| compound | symmetry | measured | theory | theoretical band gap [eV] |
|---|---|---|---|---|
| La3LuSe6 | Pnnm | band gap = 1.26 eV (powder, diffuse reflectance) | DFT-HSE06 | 1.06 |